Computed values

formula  symmetry  system  theory  remark  electron affinity [eV]  experimental value
zinc blende mercury telluride  -  (110)-oriented surface, 14.0-Å-thick slab  r²SCAN  -  4.5  HgTe (F-43m): electron affinity 5.5 eV
chalcopyrite MgSiAs2  I-42d  (110) surface, 8.4 Å film  HSEsol  -  4.2  -
TiGe2O6  C2  (001) surface, 5.8 Å film  GGA-PBEsol  -  4.7  -
MgZnO2  Pmc21  (010)-oriented surface, 5.7-Å-thick slab  LDA  -  4.5  -
4H-silicon carbide  -  (10-10)-oriented surface, H-terminated 10.7 Å slab  PBE+D3(BJ)  -  2.2  -
beta-Ga2O3  C2/m  (100) surface, 6.0 Å film  GGA-PBEsol  -  4.8  electron affinity 4 eV (single crystal, (100) face, photoemission spectroscopy)
GeSSe  -  2D slab  optB86b-vdW  doubtful  6.0  -
InGaSe2  Cm  sheet, 1 layer  HSE06@PBE  doubtful  3.9  -
HfSSe  P3m1  2D slab, 4 monolayers  GGA-PBEsol  doubtful  5.5  -
Al3P2As  P3m1  (11-20)-oriented surface, 7.9-Å-thick slab  GGA-PBE  -  4.3  -
monoclinic HfO2  P21/c  (010) surface, 10.3 Å film  LDA  -  1.6  HfO2 (phase not stated): electron affinity 2.5 eV
bulk Janus 3R-MoSSe  -  2D slab, 3 monolayers  PBE+D3(BJ)  doubtful  5.4  -
MnBiSbTe4  R3m  2D slab, 2 monolayers  r²SCAN  -  3.9  -
Li4AgCl5  I4/mmm  (100) surface, 3.7 Å film  GGA-PBE  -  3.1  -
HfZrO4  Cmmm  (100) surface, 10.2 Å film  GGA-PBE  -  4.5  -
InGaN2  P3m1  (11-20)-oriented surface, 10.1-Å-thick slab  LDA  -  5.0  -
Ga2TeSe  P63mc  2D slab, 2 monolayers  r2SCAN+D3(BJ)  doubtful  4.4  -
CaSiGe  R3m  (11-20)-oriented surface, 9.7-Å-thick slab  r²SCAN  -  3.1  -
rutile tin dioxide  P42/mnm  (001)-oriented surface, 8.1-Å-thick slab  PBE+D3(BJ)  -  6.1  SnO2 (P42/mnm): electron affinity 4.8 eV
LiMgH3  R3c  (11-20)-oriented surface, 9.9-Å-thick slab  PBE+D3  -  2.5  -
tetragonal ZrOS  P4/nmm  (100) surface, 3.6 Å film  LDA  -  4.8  -
anatase-type zirconia  -  (001)-oriented surface, 5.3-Å-thick slab  SCAN  -  2.0  ZrO2 (phase not stated): electron affinity 2.07 eV
InSbSeTe2  R3m  2D slab, 2 monolayers  vdW-DF-C09  doubtful  4.2  -
SnSSe  P63mc  2D slab, 1 ML  r2SCAN+D3(BJ)  doubtful  5.4  -